Calculated properties

* chalcopyrite CuGaSe2 (I-42d, No. 122): PBE0 calculated E_g^dir 2.019 eV [experiment: band gap 1.7 eV (chalcopyrite, 298 K)]
* Mg2ZnS3 (P63/mcm, No. 193): WC calculated E_g^dir 2.211 eV
* In2CdF4 (I4/mmm), +1.2% biaxial strain in the (001) plane: HSE calculated E_g^dir 1.919 eV
* AgCu2AsTe4 (I-42m, No. 121), -1.6% (001) biaxial strain: HSE (remark: doubtful) calculated E_g^dir 0.221 eV
* 3R-MoS2 (R3m), +1% uniaxial strain along [0001]: r2SCAN+D3(BJ) calculated E_g^dir 1.819 eV
* In2Al3P4Sb (R3m): mBEEF calculated E_g^dir 1.130 eV
* Zn3In2O6 (R3m, No. 160): DFT-LDA calculated E_g^dir 0.520 eV [experiment: Zn3In2O6 (lamellar, wurtzite-type ZnO slabs interspersed with InO3 lamella, R-3m): band gap 2.6 eV]
* 1T-SnS2, -2% [1-100] uniaxial strain: DD-PBE0 calculated E_g^dir 2.711 eV [experiment: unstrained SnS2 (CdI2 type, P-3m1): smallest direct gap 2.88 eV (single crystal, forbidden direct transitions, optical absorption)]
* Au2AsPO8 (C2, No. 5), +3.6% strain along the [010] axis, no transverse cell relaxation: HSE calculated E_g^dir 3.538 eV
* RbInF2Cl2 (P4/mmm, No. 123): r²SCAN calculated E_g^dir 4.244 eV
* Ba2MgO3 (P-3m1, No. 164): HSE calculated E_g^dir 3.708 eV
* 6H-Ba4Ta2O9 (P63/m, No. 176): HSE calculated E_g^dir 5.615 eV
* Al3BP4 (Amm2, No. 38), at the lattice parameters of Ga3BP4: HSE calculated E_g^dir 1.826 eV
* MgZn4S4Te (R3m, No. 160): DFT-LDA calculated E_g^dir 0.198 eV
* Ga5NAs4 (I-4m2, No. 119): HSE calculated E_g^dir 0.692 eV, hole conductivity effective mass (directional harmonic mean) 0.131 m_e
* Cd2SnGeAs4 (I-4): HSE calculated E_g^dir 0.337 eV
* BaCO3 (C2/m, No. 12): HSE calculated E_g^dir 6.012 eV
* AsPO4 (Cmcm, No. 63): r2SCAN+D3(BJ) calculated E_g^dir 4.741 eV
* Zn4SeSPo2 (I-4), +1% uniaxial strain along [110]: HSE calculated E_g^dir 1.206 eV
* TiNBr (R-3m, No. 166), -3% [11-20] uniaxial strain: r2SCAN-L calculated E_g^dir 1.261 eV
* RbKLi2Se2 (P4mm): DD-r2SCANH calculated E_g^dir 4.393 eV
* BaYTe2F (P4/mmm, No. 123), at the lattice parameters of BaYSe2F: GGA-PBEsol calculated E_g^dir 0.586 eV
* In3Ga2As5 (I-4m2, No. 119), at the lattice parameters of In3Ga2P5: AK13 calculated E_g^dir 1.371 eV
* BaAl2O4 (P6322), -0.75% uniaxial strain along [1-100]: DFT-LDA calculated E_g^dir 4.037 eV [experiment: BaAl2O4 (P63): optical gap 6.5 eV (roughly, at 10 K, by ultraviolet excitation spectroscopy, on a powder)]